DFT results

formula	symmetry	system	theory	average volume per atom [Å³/atom]	measured
TaW₅	Cmmm, orthorhombic	-	r2SCAN	16	-
Cd₄Hg₂SeTe₅	P3m1, trigonal	-	LDA	32	-
LaLuCu2O2Se2	P4mm	-	MACE-MPA-0+D3(BJ) (machine-learned potential)	16	-
AsInO₄	Cmcm, orthorhombic	-	PET-OMAD-S (machine-learned potential)	13	-
Nb6Pt3CuNi2	C2/m	-	r2SCAN+SOC	15	-
K₃NaS₂	P4̄m2, tetragonal	-	r2SCAN	31	-
CdS₂SeZn₂	R3m, rhombohedral	-	PET-OMAD-S (machine-learned potential)	22	-
AsGaInP	Pmm2, orthorhombic	-	GFN1-xTB (tight binding)	25	-
Sc3GaN	P63/mmc	-	MACE-MPA-0 (machine-learned potential)	17	-
tetragonal S₂Si	I4̄2d, tetragonal	under uniaxial strain of -3% in the [001] direction	PET-MAD-S 1.6 (machine-learned potential)	22	unstrained S2Si (I-42d): volume 21.34 Å³/atom (diffraction)
Ag2CdSnSTe3	Cm	-1% uniaxial strain along [010]	r2SCAN	31	-
Ag₂Cl₆GaNa	R3, rhombohedral	-	r2SCAN	23	-